First-principles data

Task: estimate the GGA-PBE result for ZrNbC (space group #160).
Answer: density of states N(E) averaged over approximately EF ± 0.2 eV 0.685 states/eV per atom and avg. Fermi velocity vF 3.752 10⁵ m/s

Task: estimate the GGA-PBEsol result for SbGaNAs (space group #25).
Answer: density of states N(E) averaged over approximately EF ± 0.2 eV 0.243 states/eV per atom, avg. Fermi velocity vF 5.704 10⁵ m/s, polarization-averaged intraband plasma energy 3.550 eV and ⟨ρλ⟩ (orientational average) 25.10 10⁻¹⁶ Ω m²

Q: What does GGA-PBEsol give for CaPd₂As₂ (space group #139) (on the lattice of CaFe2As2)?
A: The density of states N(E) averaged over approximately EF ± 0.2 eV is 0.407 states/eV per atom.

Q: What does GGA-PBEsol give for LiCu₂Al (space group #225)?
A: The density of states N(E) averaged over approximately EF ± 0.2 eV is 0.275 states/eV per atom, the avg. Fermi velocity vF is 11.02 10⁵ m/s, the G_Hill is 46.86 GPa, the VRH-averaged elastic modulus E is 121.1 GPa, the elastic constant C11 is 121.4 GPa and the elastic constant C12 is 85.07 GPa.

Q: What does PBEsol+SOC give for rock-salt hafnium carbide (space group #225)?
A: The density of states N(E) averaged over approximately EF ± 0.2 eV is 0.134 states/eV per atom.

Task: estimate the GGA-PBEsol result for β-LiAg (space group #221) (-1% biaxial strain in the (110) plane).
Answer: density of states N(E) averaged over approximately EF ± 0.2 eV 0.293 states/eV per atom, avg. Fermi velocity vF 10.19 10⁵ m/s, polarization-averaged intraband plasma energy 7.747 eV, ⟨ρλ⟩ (orientational average) 9.283 10⁻¹⁶ Ω m², strain energy Es 0.704 meV atom⁻¹ and average in-plane normal stress (+ tensile, − compressive) -0.865 GPa

When HfB2 (P6/mmm) at ambient pressure is measured, the shear modulus is 228 GPa and the Young's modulus is 581 GPa (polycrystal, 97.2% dense, micro-indentation at 3 N).
Q: What does GGA-PBEsol give for AlB2-type hafnium diboride (at 5 GPa)?
A: The density of states N(E) averaged over approximately EF ± 0.2 eV is 0.099 states/eV per atom, the G_Hill is 266.9 GPa, the VRH-averaged elastic modulus E is 609.5 GPa, the elastic constant C11 is 654.3 GPa, the elastic constant C12 is 79.39 GPa and the elastic constant C13 is 146.4 GPa.

Q: What does r²SCAN give for B2 cobalt aluminide?
A: The density of states N(E) averaged over approximately EF ± 0.2 eV is 0.357 states/eV per atom, the polarization-averaged intraband plasma energy is 3.831 eV and the ⟨ρλ⟩ (orientational average) is 19.29 10⁻¹⁶ Ω m².